Calculations on MgZr2O5 in Cmcm with rigid-ion Morse (force field) yield a volume of 13.8 Å³/atom.
Calculations on In₂N₄ScY in Pmm2 (46% unlike-species pairs, Pmm2 ordering) with PBE yield a volume of 13.1 Å³/atom.
With PBEsol, we obtain for Rh₂TiW in P4/mmm (under biaxial strain of +0.8% in the (001) plane) a volume of 14.6 Å³/atom.
With PBE, we obtain for CoGa₅Lu in P4/mmm (-2% [001] uniaxial strain) a volume of 16.8 Å³/atom.
Calculations on AlB₂Sb₃ in Imm2 with vdW-DF yield a volume of 23.1 Å³/atom.
With PET-OMat-S (machine-learned potential), we obtain for Al₂GaIn₃N₆ in Cm (-2% [100] uniaxial strain) a volume of 13.3 Å³/atom.
Calculations on MgZnO2 in R3m (+2% biaxial strain in the (10-10) plane) with rigid-ion Morse (force field) yield a volume of 12.1 Å³/atom.
Calculations on FeO₅Sr₂V in Fmm2 with PBE+U yield a volume of 14.2 Å³/atom.
In the lab, HfN (Fm-3m) shows a volume of 11.53 Å³/atom (diffraction). Calculations on rock-salt HfN with SCAN yield a volume of 11.3 Å³/atom.
When Co2P (Pnma) is measured, the volume is 10.92 Å³/atom (diffraction). With PBEsol, we obtain for Co₂P in Fm3̄m a volume of 11.1 Å³/atom.
Calculations on TaNb2PO10 in Pm with vdW-DF-C09 yield a volume of 13.0 Å³/atom.
Measurements on AgInSe2 (I-42d) find a volume of 27.00 Å³/atom (diffraction). With MACE-MPA-0 (machine-learned potential), we obtain for chalcopyrite AgInSe₂ a volume of 29.1 Å³/atom.
In the lab, CoSi2 (Fm-3m) shows a volume of 12.87 Å³/atom (diffraction). With PET-MAD-S 1.6 (machine-learned potential), we obtain for fluorite-type CoSi2 in Fm-3m a volume of 12.5 Å³/atom.
Calculations on AgCu₂Sn in P6̄m2 with RPBE yield a volume of 19.2 Å³/atom.
Calculations on CSiSn₂ in Pmm2 with PBE (remark: doubtful: it relaxed to a cell whose proportions differ from the given one's by over 8%) yield a volume of 21.4 Å³/atom.
With PBE, we obtain for ordered Zr₀.₅Ti₀.₅O₂ in Cmmm (under biaxial strain of -2% in the (001) plane) a volume of 11.6 Å³/atom.
Calculations on Pb₃Se₄Sn in Cmmm (under biaxial strain of +0.75% in the (001) plane) with GFN1-xTB (tight binding) yield a volume of 25.2 Å³/atom.
With PBE, we obtain for Fe₂Ni in I4/mmm a volume of 11.5 Å³/atom.
Measurements on InN (P63mc) at ambient pressure find a volume of 15.39 Å³/atom (diffraction). Calculations on zinc-blende InN (at 3 GPa) with PBE yield a volume of 15.7 Å³/atom.
With PET-OMat-S (machine-learned potential), we obtain for ordered PtGe₀.₂₅Si₀.₇₅ in Cmc2₁ a volume of 15.7 Å³/atom.
Experiment gives unstrained Ge2N2O (Cmc21) a volume of 13.68 Å³/atom (diffraction). With PBE, we obtain for Ge2N2O in Imm2 (-3% uniaxial strain along [010]) a volume of 14.0 Å³/atom.
With PBE, we obtain for HgPb₄SnTe₆ in P3̄m1 a volume of 33.7 Å³/atom.
With PBE, we obtain for GeRu in Pm3̄m (+2.4% [001] uniaxial strain) a volume of 14.4 Å³/atom.
With PBE, we obtain for CGeSn₂ in P3m1 a volume of 22.6 Å³/atom.